With PBE+D3(BJ), we obtain for NbAs₂ (niobium diarsenide) (space group I4/mmm, #139) a unit-cell parameter a of 3.393 Å and a cell parameter along the c axis of 8.458 Å.
With DFT (LDA), we obtain for InAl2Sb3 (space group P3m1) a unit-cell parameter a of 4.412 Å and a cell parameter along the c axis of 10.80 Å.
With DFT-PBE, we obtain for a vanadium-on-W substitution in SrWO₄ (strontium tungstate) (space group I4₁/amd, #141) (V doping level: 12.5%) a unit-cell parameter a of 7.765 Å, a cell parameter along the c axis of 6.898 Å, a mean distance between the dopant and its 4 nearest neighbours of 1.722 Å and a volume change per atom of -0.568 %.
With DFT (LDA), we obtain for CrN (chromium nitride) (space group I4/mmm, #139) a unit-cell parameter a of 2.844 Å and a cell parameter along the c axis of 4.010 Å.
Calculations on the point defect In_Al (site 3 of 4) in Al₄P₃As (space group R3m, #160) (substitution level 1/16) with DFT-PBE yield a unit-cell parameter a of 3.952 Å, a cell parameter along the c axis of 38.70 Å, a mean distance between the dopant and its 4 nearest neighbours of 2.536 Å and a volume change per atom of 1.451 %.
Calculations on LiBC (lithium borocarbide) (space group P6₃/mmc, #194) with DFT-PBE yield a unit-cell parameter a of 2.749 Å and a cell parameter along the c axis of 7.023 Å. In the lab, LiBC (P63/mmc) shows a = 2.75, c = 7.05 Å (hexagonal layered, powder, laboratory X-ray diffraction).
Calculations on the point defect Sc_Sr in Cd₂SrAs₂ (space group P-3m1, #164) (ε_biaxial = +1.2%, strain plane (0001) in the ordered-cell basis, doping level 1/6) with DFT-PBEsol yield a unit-cell parameter a of 4.495 Å, a cell parameter along the c axis of 7.103 Å, a mean distance between the dopant and its 6 nearest neighbours of 2.941 Å and a volume change per atom of -2.343 %.
Calculations on the point defect Cd_Li in Li₂Si₂O₅ (lithium disilicate) (space group Ccc2, #37) (Cd doping level: 25%) with DFT-PBEsol yield a unit-cell parameter a of 5.956 Å, a b-axis lattice constant of 14.81 Å, a cell parameter along the c axis of 4.933 Å, a mean distance between the dopant and its 4 nearest neighbours of 2.433 Å and a volume change per atom of 5.870 %.
With r²SCAN+D3(BJ), we obtain for GaInSe₂ (space group P3m1, #156) a unit-cell parameter a of 3.880 Å and a cell parameter along the c axis of 33.12 Å.
With DFT-PBEsol, we obtain for Ni substituting for Zn (site 2 of 2) in MgCd3Zn4O8 (space group P3m1) (25% Ni) a unit-cell parameter a of 6.715 Å, a cell parameter along the c axis of 5.454 Å, a mean distance between the dopant and its 4 nearest neighbours of 1.950 Å and a volume change per atom of -0.626 %.
With DFT (LDA), we obtain for In3AlSb4 (space group Amm2) a unit-cell parameter a of 4.508 Å, a b-axis lattice constant of 9.013 Å, a cell parameter along the c axis of 12.75 Å, a theoretical density of 5.504 g/cm³, a mean nearest-neighbour distance of 2.725 Å and an In–neighbour distance averaged over the 4 closest atoms of 2.785 Å.
With DFT (r2SCAN), we obtain for Si₂GeSn (space group P3m1, #156) a unit-cell parameter a of 4.072 Å and a cell parameter along the c axis of 6.745 Å.